We ran r2SCAN meta-GGA on NbZr8 [I4/mmm] and found that its volume is 22.4 Å³/atom.
We ran vdW-DF on t-ZrO2 and found that its mean electron effective mass is 0.84 m_e.
We ran r2SCAN+rVV10 on TaTe2 [P63/mmc] and found that its volume is 27.3 Å³/atom. When TaTe2 (C2/m) is measured, the volume is 26.32 Å³/atom (diffraction).
When SnPt6Ta [P4/mmm] is calculated with HSE12s+SOC, the calculated band gap is 0.00 eV.
We ran r2SCAN meta-GGA on Cu2InAlO4 [P2/m] (-0.5% biaxial strain in the (100) plane) and found that its mean electron effective mass is 0.57 m_e.
When Ca2TeF2 [P-3m1] is calculated with DFT-LDA (remark: doubtful), the mean electronic relative permittivity is 4.450 and the long-wavelength refractive index (mean over directions) is 2.110.
We ran PET-MAD-S 1.6+D3(BJ) (machine-learned potential) on CCl3F3Si [C2/m] and found that its formation energy is -1.59 eV/atom.
When MgSiO3 [P2_1/c] is calculated with optB86b-vdW, the mean electron effective mass is 0.44 m_e.
When CuPd3Mg4 [R-3m] is calculated with WC, the density of states within about 0.2 eV of the Fermi level is 0.359 states/eV per atom.
We ran HSE06 hybrid DFT on IrCoMo4WTa [Pmm2] and found that its calculated band gap is 0.00 eV.
When MnSnF6 [P-1] is calculated with PBEsol+U, the largest spin moment on one atom is 4.642 μB.
We ran HSE06+D3 on tetragonal BiOBr [P4/nmm] and found that its volume is 21.5 Å³/atom. Measurements on it find a volume of 20.64 Å³/atom (diffraction).